Calculated properties

A nanosheet of trigonal TaNI (No. 156) (layer count 1) was studied in DFT (PBEsol), where its calculated band gap equals 0.00 eV. A nanosheet of rhombohedral ordered In0.5Ga0.5Se (No. 160) (layer count 1) was studied in PBE0@PBE, where its calculated band gap equals 3.02 eV. hexagonal IrNiSi (No. 189) was studied in r2SCAN+rVV10, where its calculated band gap equals 0.00 eV. a cubic MnS(001) slab (No. 225) (9.9 Å thick layer) was studied in DFT (PBEsol) (remark: not the ground state), where its calculated band gap equals 0.00 eV. Al2InGa3Sb6 (P31m) was studied in PW91, where its calculated band gap equals 0.00 eV. tetragonal NaGaTe2 (No. 122) was studied in DFT-LDA, where its calculated band gap equals 1.44 eV. Within DFT (PBE), cubic ordered Si0.5Sn0.125Ge0.375 (No. 215) is found to have a calculated band gap of 0.19 eV. Within hybrid DFT (HSE06), a trigonal Al6As5P(10-10) slab (No. 157) (6.0 Å thick layer) is found to have a calculated band gap of 1.68 eV. Within DFT (r2SCAN), a trigonal BeZn2SSe2(11-20) slab (No. 156) (9.5 Å thick layer) is found to have a calculated band gap of 2.81 eV. TiO2-II (No. 60) was studied in r2SCAN+rVV10, where its calculated band gap equals 3.06 eV. In the lab, TiO2 (Pbcn) shows a band gap of 3.18 eV (powder, nanostructure, valence-loss EELS and UV-VIS diffuse reflectance). Within hybrid DFT (HSE06), a nanosheet of Sb3GaSeS3Te2 is found to have a calculated band gap of 0.83 eV. a rhombohedral ordered Ga0.5Al0.5Sb(11-20) slab (No. 160) (13.2 Å thick layer) was studied in DFT (PBE), where its calculated band gap equals 0.67 eV. a trigonal K2PdC2(11-20) slab (No. 164) (7.8 Å thick layer) was studied in HSE06@PBE, where its calculated band gap equals 1.88 eV. Experiment gives K2PdC2 (P-3m1) an optical gap of 2.55 eV (at the absorption edge's inflection point, at an unstated temperature, by diffuse reflectance, on a powder). Within DFT (PBEsol), a PbSb2O6-type CaSb2O6(11-20) slab (5.3 Å thick layer) is found to have a calculated band gap of 1.88 eV. Experiment gives bulk CaSb2O6 (layered structure, P-31m) a band gap of 3.6 eV. Within DFT (r2SCAN), a cubic Na2Te(111) slab (No. 225) (12.3 Å thick layer) is found to have a calculated band gap of 2.87 eV. Within HSE06@PBE, zincite (ZnO) is found to have a calculated band gap of 2.56 eV. As measured, it has a band gap of 3.37 eV (powder, 10 K, photoluminescence). Within DFT (r2SCAN), PbFCl (P63/mmc) is found to have a calculated band gap of 3.86 eV. Measurements on PbFCl (P4/nmm) find a band gap of 5.2 eV (single crystal, reflection spectroscopy). Within DFT (PBE), a tetragonal TiVMnCo(110) slab (No. 99) (8.3 Å thick layer) is found to have a calculated band gap of 0.00 eV. Within GW (G₀W₀@PBEsol), tetragonal ordered Mg0.5Zn0.5O (No. 115) is found to have a calculated band gap of 3.74 eV. When Mg0.5Zn0.5O (alloy) is measured, the band gap is 4.5 eV (film). Within DFT (PBEsol), monoclinic ordered Sc0.6Al0.1In0.3N (No. 6) is found to have a calculated band gap of 1.07 eV. Within HSEsol, trigonal Sc2AlN3 (No. 164) is found to have a calculated band gap of 1.41 eV. Within DFT (r2SCAN), hexagonal RhCu (No. 187) is found to have a calculated band gap of 0.00 eV. Within PBE+D3(BJ), monoclinic Rb3Ge3Br2ClI6 (No. 8) is found to have a calculated band gap of 0.57 eV. Within DFT (PBEsol), simple cubic As is found to have a calculated band gap of 0.00 eV. In the lab, As (grey amorphous) shows a band gap of 1.2 eV (300 K).